Computed values

formula; space group; system; method; remark; result; experimental value
NbW5V2; I4/mmm; -; PET-OMAD-S (machine-learned potential); -; formation enthalpy -0.04 eV/atom; -
ZnAlBS4; I-4; -; SevenNet-0 (machine-learned potential); without LO-TO splitting; ω_max(Γ) 604 cm⁻¹; -
antifluorite magnesium silicide; -; biaxial ε∥ = +2%, (111) plane; AM05; -; "energy relative to the unstrained structure 6.351 meV/atom; mean in-plane normal stress in the tension-positive convention 2.412 GPa"; -
cuprite dicopper oxide; -; -; rigid-ion Morse (force field); -; lowest zone-center optical phonon frequency (negative if imaginary) -32.32 cm⁻¹; -
Al5P2As3; I-4m2, #119; biaxial ε∥ = +2%, (110) plane; BLYP; -; calculated direct band gap 1.762 eV; -
Rb2MgC2O6; R-3m, #166; -; r2SCAN; -; "ρ 3.639 g/cm^3; mean nearest-neighbour (NN) spacing 1.647 Å; lattice parameter a 5.229 Å; c lattice constant 18.22 Å; mean distance d_avg of the 6 nearest atoms from the Rb site 2.827 Å"; -
Ba4SnSiS8; Pm, #6; -; PBEsol; -; formation enthalpy -1.58 eV/atom; -
Ge2SnTe4; C2/m, #12; -; PBEsol; -; electronic DOS in a window of about ±0.4 eV centered on the Fermi energy 0.396 states/eV per atom; -
GaAl5P6; Pmm2; -; PBEsol; -; bulk modulus 87 GPa; -
Hg2Zn4SeTe5; P3m1, #156; -; PBEsol; -; lowest zone-center optical phonon frequency (negative if imaginary) 18.57 cm⁻¹; -
cesium iodate; R3m, #160; -; LDA; -; calculated direct band gap 3.221 eV; band gap 4.2 eV (powder)
ScIrSn; F-43m, #216; -; PET-OMAD-S (machine-learned potential); -; V/N 20.8 Å³ per atom; -
AgCuIn2Se3S; P1; -; MACE-MPA-0 (machine-learned potential); -; "shear modulus (VRH average) 15.02 GPa; Hill-averaged Young's modulus 40.82 GPa; Γ-point frequency of the computational cell's topmost phonon branch 276.0 cm⁻¹; mixing enthalpy with respect to I-4 AgCuIn2Se4 and I-4 AgCuIn2S4 2.250 meV/atom; polycrystalline Poisson's ratio ν (Hill average) 0.359; longitudinal wave speed cL in a polycrystal 3.590 km/s"; -
Ag3TaS3Se; R3m, #160; -; rMS-RPBEl; -; hole conductivity effective mass (directional harmonic mean) 0.768 m0; -
silicon carbide; Imm2, #44; biaxial ε∥ = +3%, (001) plane; SCAN0; -; calculated VBM–CBM gap 1.86 eV; unstrained SiC (4H polytype, P63mc): band gap 3.26 eV
γ-potassium nitrate; -; biaxial ε∥ = +1%, (10-10) plane; PBEsol; -; calculated VBM–CBM gap 2.96 eV; -